DFT results

## BeF₆Pt [R3̄, No. 148]
DFT-r2SCAN results
calculated direct band gap: 2.82 eV

## alpha-Pb3V2O8 [C2]
DFT-HSE06 results
calculated direct band gap: 4.05 eV

## BiCa₂O₆Tl [R3, No. 146]
DFT-HSE06 results
calculated direct band gap: 1.81 eV

## Cs2BeSiO4 [F-43m]
DFT-HSE06 results
calculated direct band gap: 7.39 eV

## I₂In₂O₅Ra₃ [I4/mmm, No. 139]
DFT-HSE06 results
calculated direct band gap: 2.10 eV

## Cu₃KS₂ [P3̄m1, No. 164]
DFT-HSE06 results
calculated direct band gap: 2.63 eV
measured: Cu3KS2 (C2/m): band gap 1.46 eV (powder, UV-vis absorption)

## BaO₂Ra [P4/mmm, No. 123]
DFT-HSE06 results
calculated direct band gap: 3.06 eV

## CsMoO₆Te [C2, No. 5]
DFT-r2SCAN results
calculated direct band gap: 1.86 eV